DFT results

Within PBEsol, Sr3CoFe2O6 [P4/mmm] is found to have a mean atomic volume of 12.7 Å³ per atom.
FePdNi2 [R3m] (-2% uniaxial strain along [0001]) was studied in r2SCAN, where its mean atomic volume equals 12.1 Å³ per atom.
GeSiO4 [P21] (+1.5% uniaxial strain along [100]) was studied in SevenNet-l3i5 (machine-learned potential), where its mean atomic volume equals 15.7 Å³ per atom.
As measured, KAg2PS4 (I-42m) at ambient pressure has a volume of 22.56 Å³/atom (diffraction). KAg2PS4 [I-42m] (at 4 GPa) was studied in PBEsol+D3, where its mean atomic volume equals 19.6 Å³ per atom.
Within SevenNet-0 (machine-learned potential), HfZrN2 [P4/mmm] is found to have a mean atomic volume of 12.0 Å³ per atom.
Al2SbBi [Pm] (Pm order with 56% unlike pairs) was studied in PBEsol, where its mean atomic volume equals 30.6 Å³ per atom.
In experiments on unstrained CdSbS2Br (C2/m), the volume is 24.56 Å³/atom (293 K, diffraction). CdSbS2Br [C2/m] (+1.5% uniaxial strain along [100]) was studied in r2SCAN, where its mean atomic volume equals 25.5 Å³ per atom.
Hf2ZrSiO8 [R3m] was studied in MACE-MPA-0 (machine-learned potential), where its mean atomic volume equals 10.3 Å³ per atom.
WMo2S6 [P3m1] (+1% uniaxial strain along [11-20]) was studied in PET-OMAD-S+D3(BJ) (machine-learned potential), where its mean atomic volume equals 16.3 Å³ per atom.
In the lab, KNi2Se2 (I4/mmm) shows a volume of 20.49 Å³/atom (diffraction). Within SevenNet-0 (machine-learned potential), KNi2Se2 [I4/mmm] is found to have a mean atomic volume of 20.9 Å³ per atom.
Within Stillinger-Weber (force field), CdHgS2 [R3m] (+2.4% biaxial strain in the (0001) plane) is found to have a mean atomic volume of 25.8 Å³ per atom.
Within optB88-vdW, ScAgF4 [R-3m] is found to have a mean atomic volume of 13.3 Å³ per atom.